In5Sc3N8 (Cmm2)
functional: SevenNet-l3i5 (machine-learned potential)
atomic volume: 16 A^3/atom

D022 TaAl3 (I4/mmm, No. 139)
functional: PBE
atomic volume: 16 A^3/atom
experimental value: volume 15.75 Å³/atom (293 K, diffraction)

Sc2YAlN4 (Cm)
functional: PBEsol
atomic volume: 11 A^3/atom

ordered Cd0.25Zn0.75O (Cm, No. 8)
functional: SevenNet-0 (machine-learned potential)
atomic volume: 13 A^3/atom

YScSb4 (Amm2, No. 38)
functional: PET-OMat-S (machine-learned potential)
atomic volume: 26 A^3/atom

zinc-blende HgTe
functional: PBE
atomic volume: 37 A^3/atom
experimental value: volume 34.01 Å³/atom (diffraction)

CaSnO2Se (Amm2, No. 38)
functional: CHGNet 0.3.0 (machine-learned potential)
atomic volume: 18 A^3/atom

InAl2P3 (P3m1)
functional: GFN1-xTB (tight binding)
atomic volume: 23 A^3/atom

ordered Sn0.5Ge0.25Si0.25 (P-4m2, No. 115), -1.5% isotropic strain within the (001) plane
functional: PBEsol
atomic volume: 27 A^3/atom

ordered Sc0.5In0.5N (R-3m, No. 166), uniaxial strain ε = -1.5% along [0001]
functional: PBEsol
atomic volume: 12 A^3/atom

RuNi3Si4 (Pm, No. 6), -0.5% isotropic strain within the (001) plane
functional: GFN1-xTB (tight binding)
remark: doubtful: it relaxed to a cell whose proportions differ from the given one's by over 8%
atomic volume: 14 A^3/atom

RuNiSi4 (R-3m), at 3 GPa
functional: PBE
atomic volume: 14 A^3/atom

ordered InTe0.25Se0.5S0.25 (P3m1, No. 156)
functional: r²SCAN+rVV10
atomic volume: 30 A^3/atom

Ba2TiSnO6 (Fm-3m, No. 225)
functional: PBEsol
atomic volume: 13 A^3/atom

scheelite SrWO4
functional: SCAN
atomic volume: 15 A^3/atom

FePtPdNi (Cmmm, No. 65), +1.5% isotropic strain within the (001) plane
functional: PBE
atomic volume: 14 A^3/atom

α-BeCl2 (Ibam), +2.4% biaxial strain in the (001) plane
functional: r²SCAN+D3(BJ)
atomic volume: 23 A^3/atom
experimental value: unstrained BeCl2 (Ibam): volume 22.58 Å³/atom (diffraction)

beta-Li2SO4 (P21/c), -1% uniaxial strain along [010]
functional: RPBE
atomic volume: 13 A^3/atom
experimental value: unstrained Li2SO4 (P21/c): volume 11.70 Å³/atom (diffraction)

Ti3Co3GeSi2 (P-62m, No. 189), under 12 GPa
functional: PBE
atomic volume: 13 A^3/atom

skutterudite-type NiSb3
functional: PET-OMat-S (machine-learned potential)
atomic volume: 25 A^3/atom

omega-WB2, +0.5% isotropic strain within the (10-10) plane
functional: PBE
atomic volume: 9 A^3/atom
experimental value: unstrained WB2 (P63/mmc): volume 8.91 Å³/atom (diffraction)

NiSi2 (Fm-3m), -0.8% biaxial strain in the (110) plane
functional: PET-OMAD-S (machine-learned potential)
atomic volume: 13 A^3/atom
experimental value: unstrained NiSi2 (Fm-3m): volume 13.17 Å³/atom (diffraction)

β-SrCN2 (R-3m, No. 166)
functional: optB88-vdW
atomic volume: 17 A^3/atom
experimental value: volume 17.12 Å³/atom (293 K, diffraction)

Pb3Sn2S5 (C2/m, No. 12)
functional: r2SCAN
atomic volume: 26 A^3/atom